According to rigid-ion Morse (force field), rock-salt SrO (#225) (remark: without LO-TO splitting) has a highest zone-center phonon frequency of 298 cm⁻¹. When it is measured, the highest zone-centre phonon is 227 cm⁻¹ (infrared dielectric response).

At the rVV10 level, NbMo3S4Se2Te2 (P3m1) (remark: without LO-TO splitting) shows a highest zone-center phonon frequency of 412 cm⁻¹.

At the rVV10 level, Sn2TiSe6 (#12) (-1.2% uniaxial strain along [010]) (remark: without LO-TO splitting) shows a highest zone-center phonon frequency of 243 cm⁻¹.

At the r²SCAN level, SnAu2GeTe4 (#42) (on the lattice of Ag2SnGeTe4) (remark: without LO-TO splitting) shows a highest zone-center phonon frequency of 207 cm⁻¹.

According to r²SCAN, BiLaCa2O6 (#12) (on the lattice of Ca2LaNbO6) (remark: without LO-TO splitting) has a highest zone-center phonon frequency of 693 cm⁻¹.

At the GGA-PBEsol level, Sc2LaSi3 (#123) (remark: without LO-TO splitting) shows a highest zone-center phonon frequency of 276 cm⁻¹.

At the MACE-MPA-0 (machine-learned potential) level, CrB-type NiB (+4.5% shear strain between [010] and [100]) (remark: without LO-TO splitting) shows a highest zone-center phonon frequency of 695 cm⁻¹.

At the GGA-PBEsol level, SnCuYSe2S (#9) (-1.2% biaxial strain in the (100) plane) (remark: without LO-TO splitting) shows a highest zone-center phonon frequency of 273 cm⁻¹.

According to PET-OMat-S (machine-learned potential), In3CuSr2 (#8) (remark: without LO-TO splitting) has a highest zone-center phonon frequency of 140 cm⁻¹.

According to GGA-PBEsol, SnGaPt4 (#123) (remark: without LO-TO splitting) has a highest zone-center phonon frequency of 247 cm⁻¹.

According to MACE-MPA-0 (machine-learned potential), Ga2TaTi3N2 (#156) (remark: without LO-TO splitting) has a highest zone-center phonon frequency of 504 cm⁻¹.

According to HSE, MgRaSbH (#156) (remark: without LO-TO splitting) has a highest zone-center phonon frequency of 1037 cm⁻¹.